- NaFeH3 (P63/mmc, hexagonal), ↑↑↓↓: LDA (remark: doubtful: the result may have an error that comes from the set-up or the analysis) largest atomic spin magnetic moment 0.000 Bohr magnetons
- CH7N7O4 (Pc, monoclinic), +3.6% (001) biaxial strain: r2SCAN+D3(BJ) calculated band gap 2.88 eV
- zircon-type hafnium silicate: PET-OMAD-S (machine-learned potential) cell volume per atom 10.7 Å^3/atom; vs measured: volume = 10.73 Å³/atom (diffraction)
- HfTa2NbC3 (R3m, rhombohedral): r²SCAN cell volume per atom 12.8 Å^3/atom
- Mn2CoPb (F-43m, cubic): PBEsol frequency of the lowest Γ-point optical mode (negative values denote imaginary frequencies) 150.4 cm⁻¹
- carbon ditelluride (CTe2) (P42/mnm, tetragonal), P = 2 GPa: HSE06 calculated lowest direct band-gap energy E_dir 0.954 eV
- TaW3 (Immm, orthorhombic), -1.5% (100) biaxial strain: r²SCAN longest W bond length in the first coordination shell 2.780 angstrom, out-of-plane strain normal to (100) 1.165 %
- Ta2Ti5 (C2/m, monoclinic): SevenNet-0 (machine-learned potential) isotropic shear modulus μ (Hill approximation) 9.44 GPa, E_VRH 27.64 GPa, polycrystalline Poisson's ratio ν (Hill average) 0.464, longitudinal sound speed in the polycrystalline material 4.121 km/s, shear sound speed (polycrystalline) 1.075 km/s, elastic Debye temperature θD 140.8 K
- ordered GaTe0.125Se0.5S0.375 (P3m1, trigonal), -2.4% (0001) biaxial strain: GW (G0W0@r2SCAN) calculated lowest direct band-gap energy E_dir 1.461 eV
- ordered Sr0.75Ca0.25HgO2 (Pm, monoclinic): vdW-DF2 electron effective mass 0.36 m_0
- Ga2B2P3Sb (R3m, rhombohedral), +1.5% (0001) biaxial strain: HSE06 out-of-plane strain normal to (0001) -0.512 %
- WV2Se4Te2 (P3m1, trigonal), non-spin-polarized: OFR2 DOS within ~0.2 eV of EF 0.971 states/eV per atom
- Rb2CaF2I2 (I4/mmm): PBEsol+D3(BJ) electron effective mass 0.33 m_0
- PbSnZnSe3 (I4mm, tetragonal): HSE06 cell volume per atom 26.3 Å^3/atom
- CsYbO2 (R-3m, rhombohedral): PBEsol (remark: without LO-TO splitting) highest optical phonon frequency at Γ 478 cm⁻¹
- InGa5P2Sb4 (P3m1, trigonal), -1.5% (0001) biaxial strain: r²SCAN cell volume per atom 26.2 Å^3/atom
- CsMg4SbBi2 (P4/mmm, tetragonal): r2SCAN+D3(BJ) calculated band gap 1.27 eV
- CuAl8 (I4/mmm, tetragonal): HSE12s bulk elastic modulus 88 GPa
- BaNiGe2 (R-3m): r²SCAN cell length a 4.081 angstrom, c-axis lattice parameter 18.31 angstrom, density ρ 6.437 g/cm³, avg. NN distance rNN 2.677 angstrom
- Ca3Ga2O6 (I4/mmm, tetragonal), +1% strain applied along the [100] axis: PBEsol calculated band gap 1.59 eV
- V2Au (C2/m, monoclinic), +1% (100) biaxial strain: HSE06 calculated band gap 0.00 eV
- SrGeF (R-3m, rhombohedral): r²SCAN shear sound speed (polycrystalline) 2.844 km/s, elastic Debye temperature θD 341.0 K
- WMo5 (P-3m1, trigonal): HSE06 (remark: doubtful: it includes the strain energy of another functional's geometry) E_f 0.00 eV/atom
- Ir7Al3 (C2/m, monoclinic), +1% (010) biaxial strain: PBEsol DOS within ~0.2 eV of EF 0.577 states/eV per atom, E_strained − E_unstrained 3.524 meV/atom, average in-plane normal stress (+ tensile, − compressive) 3.814 GPa
- Ca2BO3F (R-3c): HSE06 density ρ 1.697 g/cm³, avg. NN distance rNN 1.714 angstrom, cell length a 5.304 angstrom, c-axis lattice parameter 38.06 angstrom, mean bond length between the Ca site and its 4 nearest neighbours 2.216 angstrom
- Sc3SnC2 (P63/mmc): LDA DOS within ~0.4 eV of EF 0.554 states/eV per atom
- Fe2Pd3Ni3 (Pmmm, orthorhombic), -2% (001) biaxial strain: mBEEF DOS within ~0.2 eV of EF 0.584 states/eV per atom, spin polarization P close to the Fermi level -55.97 %, largest atomic spin magnetic moment 3.337 Bohr magnetons
- Cr2Au3Cu (P4/mmm, tetragonal): PET-OMat-S (machine-learned potential) (remark: not the ground state; without LO-TO splitting) highest optical phonon frequency at Γ 190 cm⁻¹
- Y3IrAl3SnGe (P-6, hexagonal), +0.75% strain applied along the [11-20] axis: r²SCAN cell length a 7.118 angstrom, c-axis lattice parameter 4.254 angstrom, density ρ 6.477 g/cm³, avg. NN distance rNN 2.772 angstrom, min. Ge–1NN distance 2.822 angstrom, longest Ge bond length in the first coordination shell 2.994 angstrom
- PF5 (P4/n): rev-vdW-DF2 electron effective mass 0.90 m_0
- AuAg2 (Immm, orthorhombic): r²SCAN shear sound speed (polycrystalline) 1.504 km/s, elastic Debye temperature θD 195.4 K
- U2Fe2Ga (P4/mbm, tetragonal): LDA DOS within ~0.2 eV of EF 1.154 states/eV per atom